L21 HfPd2Sn, +0.8% biaxial strain in the (001) plane by BEEF-vdW → atomic volume 18.2 A^3/atom
LaRu2Sn2Y (P4mm) by MACE-MPA-0 (machine-learned potential) → min. optical phonon freq. at Γ (imag. as negative) 74.90 cm⁻¹
BaMo2O4 (Imma) by GGA-PBEsol → θD^el 253.0 K
Mg2S3TeZn2 (Amm2), at 2 GPa by HSE → min. optical phonon freq. at Γ (imag. as negative) 50.36 cm⁻¹
Nb6RuSn (Pm-3) by HSE → min. optical phonon freq. at Γ (imag. as negative) 120.5 cm⁻¹
CoHfMoZr (P4mm), on the lattice of HfZrMoRh by GGA-PBEsol (remark: without LO-TO splitting) → highest Γ-point phonon frequency 195 cm⁻¹
GeMgP2 (I-42d), +2.4% uniaxial strain along [001] by r²SCAN → min. optical phonon freq. at Γ (imag. as negative) 114.2 cm⁻¹, mean high-frequency relative permittivity 8.435, polarization-averaged long-wavelength refractive index 2.904
In4GaP3As2 (R3m) by r²SCAN → lattice parameter a 4.170 angstrom, lattice parameter c 51.25 angstrom, crystal density 4.982 g/cm³, mean NN distance 2.531 angstrom, shortest Ga–X distance (X in the first shell) 2.448 angstrom, longest Ga–neighbour distance in the first coordination sphere 2.502 angstrom
AsB4Bi3 (I-42m) by r²SCAN → atomic volume 18.7 A^3/atom
CdAgCu (I4mm) by r2SCAN+SOC → mean density of states in a window of roughly ±0.2 eV centred on EF 0.261 states/eV per atom, average Fermi velocity 12.86 10⁵ m/s
O2SrZn (R-3m), -2% biaxial strain in the (10-10) plane by r2SCAN+D4 (remark: without LO-TO splitting) → highest Γ-point phonon frequency 795 cm⁻¹
NbP2Sc (R3m) by SCAN → atomic volume 17.2 A^3/atom
BeSe2Zn (P3m1) by GGA-PBEsol (remark: without LO-TO splitting) → highest Γ-point phonon frequency 506 cm⁻¹
Au2FeSb (I4/mmm) by HSE12s (remark: not the ground state; doubtful) → atomic volume 19.0 A^3/atom
Br4Fr2IP (I4mm) by PET-MAD-S 1.6 (machine-learned potential) → isotropic shear modulus μ (Hill approximation) 5.88 GPa, Young's modulus (Voigt–Reuss–Hill average) 15.38 GPa, single-crystal elastic constant C11 18.20 GPa, single-crystal elastic constant C12 9.13 GPa, single-crystal elastic constant C13 11.79 GPa, single-crystal elastic constant C33 18.39 GPa
Ba2Bi3 (Immm), +2% biaxial strain in the (001) plane by GGA-PBEsol → atomic volume 38.7 A^3/atom [experiment: unstrained Ba2Bi3 (Immm): volume 38.43 Å³/atom (293 K, diffraction)]
BaGa2B2O7 (R32) by GGA-PBEsol → atomic volume 15.6 A^3/atom [experiment: BaGa2B2O7 (Cmcm): volume 12.36 Å³/atom (diffraction)]
AsCl5Cs2 (I4mm), on the lattice of Fr2AsCl5 by HSE → computed band gap 4.20 eV
B4Ta3Zr (Pmm2) by GGA-PBEsol (remark: without LO-TO splitting) → highest Γ-point phonon frequency 660 cm⁻¹
Ca4PAsI2 (P2/m) by r²SCAN → static dielectric constant 11.6
O2Sn (P6_322) by GGA-PBEsol → max. Γ phonon freq. (computed cell) 930.3 cm⁻¹
β1-Cu3Al (Fm-3m), -1.5% uniaxial strain along [111] by r2SCAN+D3(BJ) → mean density of states in a window of roughly ±0.2 eV centred on EF 0.250 states/eV per atom, average Fermi velocity 12.27 10⁵ m/s, strain energy 2.709 meV atom⁻¹, σ_uniaxial (tensile > 0) -5.123 GPa
Ga2HfW5 (P-4m2) by GGA-PBEsol (remark: without LO-TO splitting) → highest Γ-point phonon frequency 267 cm⁻¹
Ge2NbSb2Zr (P4mm), -2% biaxial strain in the (001) plane by r²SCAN (remark: without LO-TO splitting) → highest Γ-point phonon frequency 246 cm⁻¹